Computed values

- Cr2SO4F2 (C2/c): PBE+U unit cell dimension a 13.29 Å, length of lattice vector b 4.548 Å, unit cell dimension c 8.586 Å, conventional unit cell angle β 116.4 deg
- HfNi2Si2 (I4/mmm), at 3 GPa: GGA-PBE unit cell dimension a 3.729 Å, unit cell dimension c 9.651 Å, D_calc 8.713 g/cm³, average nearest-neighbour interatomic distance 2.379 Å
- Zr2OsCu (P4/mmm), ε_[110] = -0.8%, uniaxial: GGA-PBE unit cell dimension a 3.251 Å, unit cell dimension c 6.662 Å, D_calc 10.29 g/cm³, average nearest-neighbour interatomic distance 2.826 Å, shortest Cu–neighbor distance in the first coordination shell 2.836 Å, first-shell Cu bond distance (max.) 2.855 Å
- wurtzite gallium phosphide, (11-20) plane strained biaxially by +1.5%: GGA-PBEsol unit cell dimension a 3.867 Å, unit cell dimension c 6.410 Å, D_calc 4.076 g/cm³, average nearest-neighbour interatomic distance 2.361 Å, shortest Ga–neighbor distance in the first coordination shell 2.361 Å, first-shell Ga bond distance (max.) 2.388 Å [lab value: GaP (P63mc): a = 3.839, c = 6.34 Å (nanostructure, powder X-ray diffraction); unstrained GaP (F-43m): density 4.1297 g/cm³ (single crystal, 300 K)]
- NbW2Mo3 (C2/m), (001) plane strained biaxially by +1.6%: LDA unit cell dimension a 10.10 Å, length of lattice vector b 3.187 Å, unit cell dimension c 6.234 Å, D_calc 13.14 g/cm³, average nearest-neighbour interatomic distance 2.702 Å, shortest Mo–neighbor distance in the first coordination shell 2.678 Å
- ordered W0.5Mo0.5N (C2/m), ε_[010] = -1%, uniaxial: GGA-PBE unit cell dimension a 12.53 Å, length of lattice vector b 2.826 Å, unit cell dimension c 7.598 Å, D_calc 12.68 g/cm³, average nearest-neighbour interatomic distance 2.170 Å, shortest W–neighbor distance in the first coordination shell 2.155 Å
- ordered Hf1.5Zr0.5N (Amm2), (100) plane strained biaxially by +1.5%: GGA-PBE unit cell dimension a 3.242 Å, length of lattice vector b 7.666 Å, unit cell dimension c 7.735 Å, D_calc 11.31 g/cm³, average nearest-neighbour interatomic distance 2.250 Å, shortest N–neighbor distance in the first coordination shell 2.233 Å
- YLiOTe (P3m1): GGA-PBE unit cell dimension a 4.055 Å, unit cell dimension c 6.047 Å, D_calc 4.617 g/cm³, average nearest-neighbour interatomic distance 2.187 Å
- anatase-type zirconia: GGA-PBEsol unit cell dimension a 4.001 Å, unit cell dimension c 10.66 Å, D_calc 4.796 g/cm³, average nearest-neighbour interatomic distance 2.067 Å, shortest O–neighbor distance in the first coordination shell 2.067 Å, first-shell O bond distance (max.) 2.146 Å [lab value: ZrO2 (baddeleyite, P21/c): density 5.89 g/cm³ (specific gravity)]
- cubic lanthanum aluminate (Pm-3m): GGA-PBE unit cell dimension a 3.812 Å, D_calc 6.410 g/cm³, average nearest-neighbour interatomic distance 2.064 Å, shortest Al–neighbor distance in the first coordination shell 1.906 Å, first-shell Al bond distance (max.) 1.906 Å [lab value: a = 3.792 Å (cubic, cubic cell); LaAlO3 (rhombohedral perovskite, R-3c): density 6.51 g/cm³]
- NaMn4Co3O12 (Im-3): PBE+U unit cell dimension a 7.359 Å
- KCr2Ir2O8 (C2/m): PBE+U unit cell dimension a 14.12 Å, length of lattice vector b 3.120 Å, unit cell dimension c 9.873 Å, conventional unit cell angle β 131.8 deg